First-principles data

Calculations on BaEr2PtO5 (Pnma) (temperature: 300) with r2SCAN yield a largest eigenvalue of κ_lat (r2SCAN, phonon BTE, T = 300 K) of 2.02 W/(m·K), an average LTC at room temperature excluding isotope scattering, from r2SCAN Boltzmann transport calculations of 1.74 W/(m·K), a fractional four-phonon contribution to the inverse lifetime of heat-carrying phonons at room temperature from Boltzmann transport theory at the r2SCAN level of 13.0 %, a MFP below which phonons contribute 50% of κ_lat at room temperature (r²SCAN, BTE) of 6.8 nm, a lattice thermal conductivity along the a axis at room temperature from the Boltzmann transport equation with r2SCAN of 1.70 W/(m·K) and a lattice thermal conductivity along the b axis at room temperature (BTE, r2SCAN) of 2.02 W/(m·K).

With r2SCAN, we obtain for InO (indium monoxide) (I4/mmm) (temperature: 300) a largest eigenvalue of κ_lat (r2SCAN, phonon BTE, T = 300 K) of 25.08 W/(m·K), an average LTC at room temperature excluding isotope scattering, from r2SCAN Boltzmann transport calculations of 23.51 W/(m·K), a fractional four-phonon contribution to the inverse lifetime of heat-carrying phonons at room temperature from Boltzmann transport theory at the r2SCAN level of 6.3 %, a MFP below which phonons contribute 50% of κ_lat at room temperature (r²SCAN, BTE) of 121.4 nm, a lattice thermal conductivity along the a axis at room temperature from the Boltzmann transport equation with r2SCAN of 25.08 W/(m·K) and a lattice thermal conductivity along the b axis at room temperature (BTE, r2SCAN) of 25.08 W/(m·K).

With r2SCAN, harmonic, we obtain for PbNd3Hf3SbO14 (P3121) (element: Pb) an RMS displacement of Pb along one axis at 298 K (r2SCAN) of 0.112 Å.

Calculations on La2MnHfO6 (P21/c) (temperature: 300) with Boltzmann equation in the hybrid HSE06 (remark: without scattering by spins) yield a direction-averaged lattice thermal conductivity κ_lat at room temperature from the HSE06 phonon BTE of 2.69 W/(m·K), a lattice contribution to the thermal conductivity at room temperature, minimized over direction (Boltzmann equation, HSE06 hybrid functional) of 2.51 W/(m·K) and a ratio of maximum to minimum directional lattice thermal conductivity at room temperature from the Boltzmann transport equation with HSE06 of 1.19.

Calculations on CsAlO2 (cesium aluminate) (Cmce) with r2SCAN yield a calculated density of 4.29 g/cc, an E_hull (compound itself excluded from the hull) of 34 meV/atom and an atomisation energy per atom of 5.23 eV atom⁻¹.

With DD-r2SCANH with spin-orbit coupling, we obtain for MgAl3GeN5 (C2221) an offset of the lowest direct gap above the band gap computed with DD-r²SCANH of 0.03 eV.

Calculations on MoTe2 (molybdenum ditelluride) (R3m) with HSE06+D3 yield a V/N of 23.1 A^3/atom. Experimentally, MoTe2 (P63/mmc) has a volume of 24.96 Å³/atom (diffraction).

Calculations on BaHg (Pm-3m) with r2SCAN+rVV10 yield a magnetic moment per atom of 0.00 μ_B/atom.

With r2SCAN, we obtain for LiOCN (lithium cyanate) (R3m) a magnetic moment per atom of 0.00 μ_B/atom.

Calculations on CaGeN2 (P212121) with r2SCAN+U yield a calculated density of 4.48 g/cc and an E_hull (compound itself excluded from the hull) of 6 meV/atom.

Calculations on the (100) surface of Al2Si2O7 (P21/c) with r2SCAN yield a surface formation energy of 0.80 J/m2.

Calculations on YAgMgTe3 (R3m) with r2SCAN yield a magnetic moment per atom of 0.00 μ_B/atom.